At the HISS level, AlAgO2 [I-42d] shows a theoretical band gap of 3.20 eV. Measurements on AlAgO2 (Pna21) find a band gap of 2.83 eV. At the DFT-r2SCAN level, a neutral S antisite on the Pb site (site 2 of 3) in Cd3Pb3S5Se [P1] (24-atom cell) shows an average outward displacement of the defect's nearest neighbors of 0.076 Å and a largest atomic shift in the host crystal of 0.926 Å. According to WC, the (11-20) surface of SrCu2Sn [R-3m] (8.9 Å film) has a density of states within about 0.2 eV of the Fermi energy of 0.366 states/eV per atom. According to DFT-PBEsol, a neutral Zn vacancy in Cd3ZnSTe3 [Amm2] (32-atom cell, from the pure elements) has a ΔE_f of 1.62 eV. According to DFT (LDA), Nb substituting for W in WAl5 [P6322] (1 in 6) (remark: doubtful: it includes the strain energy of another functional's geometry) has an energy of substitution of -0.48 eV. At the DFT-r2SCAN level, a Li-for-Sc substitution in wolframite-type TaScO4 (1 in 4) shows a largest on-site spin moment of 0.675 Bohr magnetons. According to PET-OMAD-S (machine-learned potential), AgCsCl2 [P4/nmm] has a cell volume per atom of 29.9 Å3/atom. As measured, AgCsCl2 (Cmcm) has a volume of 29.84 Å³/atom (diffraction). At the DFT-r2SCAN level, a Bi-for-Sb substitution in Al4As3Sb [I-42m] (1 in 4) shows an energy of substitution of 0.64 eV. According to DFT-HSE06, a RhHfAs(10-10) slab [P-62m] (11.4 Å film) has an electron work function of 3.70 eV. At the DFT-r2SCAN level, the (110) surface of ScPtNiSn [F-43m] (4.5 Å film) shows a mean nearest-neighbour distance of 2.567 Å, a film thickness (nucleus to nucleus) of 2.467 Å and a minimum interatomic distance of 2.454 Å. At the DFT-PBEsol level, a neutral Mg antisite on the Cu site in ZnCuScMg [F-43m] (32-atom cell) shows a density of states within about 0.4 eV of the Fermi energy of 0.478 states/eV per atom. At the DFT-PBEsol level, a neutral Ag-on-Au antisite (13-fold site) in Au4Ag3Al [P4/mmm] (32-atom cell) shows a density of states within about 0.4 eV of the Fermi energy of 0.267 states/eV per atom. According to DFT-HSE06, a HgNaCsTe2(1 0 0) slab [I-4m2] (11.9 Å film) has an IP of 4.66 eV. According to EV93, a (110) film of CaPtZn3 (about 10 Å thick ({112} on the underlying tetragonal axes), with La for the outermost Ca) has an electron work function of 2.75 eV. At the DFT-HSE06 level, a neutral Ar interstitial in In7MgSr2 [P-4m2] (30-atom cell, from the pure elements) (remark: doubtful: it includes the strain energy of another functional's geometry) shows a ΔE_f of 3.18 eV. At the DFT-r2SCAN level, a Zn-for-Au substitution in AuPtTi6 [Pm-3] (1 in 4) shows an energy of substitution of 1.06 eV. According to SevenNet-l3i5 (machine-learned potential), a neutral O vacancy (site 3 of 3) in Sc5NO5 [C2/m] (33-atom cell, from the pure elements) has a ΔE_f of 6.45 eV. According to DFT-r2SCAN, a Mg-for-Ti substitution in L12 Al3Ti [Pm-3m] (1 in 8) has an energy of substitution of 1.86 eV. According to PET-OMat-S (machine-learned potential), WLuBa2O6 [Fm-3m] has a lowest zone-center optical phonon frequency (negative if imaginary) of 66.73 cm^-1. According to r²SCAN+SOC, a neutral missing Pd atom in GaPdLaN [P4/nmm] (32-atom cell, from the pure elements) has a ΔE_f of 2.07 eV. At the DFT-PBEsol level, an Al-for-Ga substitution (8-fold site) in Ga3RhCa [I4mm] (1 in 15) shows a density of states within about 0.4 eV of the Fermi energy of 0.474 states/eV per atom. At the DFT-HSE06 level, Cs2VF2Br4 [I4/mmm] shows a largest on-site spin moment of 1.004 Bohr magnetons. At the DFT-r2SCAN level, a Cu5Pt2Ge(1 0 0) slab [Pbam] (5.2 Å film) (remark: doubtful) shows a density of states within about 0.2 eV of the Fermi energy of 0.362 states/eV per atom. At the DFT-r2SCAN level, the (101) surface of L10 VIr [P4/mmm] (17.4 Å film) shows a mean nearest-neighbour distance of 2.535 Å, a film thickness (nucleus to nucleus) of 15.45 Å and a minimum interatomic distance of 2.481 Å. At the DFT-PBEsol level, a Cu-for-Ca substitution in fluorite CaF2 (1 in 8) shows an energy of substitution of 8.40 eV. According to DFT-r2SCAN, a Pb-for-Mg substitution in InMg2SrGe [I4mm] (1 in 10) has a density of states within about 0.4 eV of the Fermi energy of 0.328 states/eV per atom. According to OFR2, a vanadium-for-Ag substitution in CdAg2SiS4 [Pmn2_1] (1 in 8) has a total spin magnetic moment of the cell of 3.926 Bohr magnetons and a largest on-site spin moment of 2.747 Bohr magnetons. At the DFT-r2SCAN level, a neutral missing In atom in InPtF6 [P-1] (32-atom cell) shows a density of states within about 0.4 eV of the Fermi energy of 0.193 states/eV per atom. According to DFT-r2SCAN, fluorite-type Sn2Pt has a unit-cell edge length a of 6.481 Å. Experimentally, it has a = 6.433 Å. At the PBEsol+D3 level, Sr4SeSI4 [C2/m] (remark: doubtful) shows an effective mass of electrons of 0.59 mₑ. According to DFT-HSE06, Al3Ga2Zr [C2/c] (remark: doubtful: it includes the strain energy of another functional's geometry) has an E_f of -0.32 eV/atom. At the DFT-HSE06 level, Sn substituting for Al (site 2 of 6) in Al6PAs3Sb2 [Pm] (16.7% Sn) shows a theoretical largest E_g near the Fermi energy of 0.672 eV and a theoretical energy gap between occupied and unoccupied states of 0.000 eV.